Computed values

DFT (r2SCAN) gives YCu4As2 in P4_2/mnm a formation energy per atom of -0.48 eV atom⁻¹.
r2SCAN+U gives KLi2CeCl6 in R3 a formation energy per atom of -2.32 eV atom⁻¹.
DFT (r2SCAN) gives scheelite-type ytterbium orthophosphate a formation energy per atom of -3.01 eV atom⁻¹. Experimentally, YbPO4 (I41/amd) has a formation enthalpy of -1937 kJ/mol (powder, 298 K, oxide-melt drop solution calorimetry).
r2SCAN+U predicts that CsCoVF6 in P-1 has a formation energy per atom of -2.95 eV atom⁻¹.
DFT (r2SCAN) predicts that Ca3Zn2Ge4 in C2/m has a formation energy per atom of -0.56 eV atom⁻¹.
r2SCAN+rVV10 predicts that Ba2HfTe2S2 in I4/mmm has a formation energy per atom of -2.04 eV atom⁻¹.
DFT (r2SCAN) predicts that LaMnRuSi2 in I-4m2 has a formation energy per atom of -0.77 eV atom⁻¹.
r2SCAN+rVV10 gives C10H8Cu2N8 in P2_1/c a formation energy per atom of 0.15 eV atom⁻¹.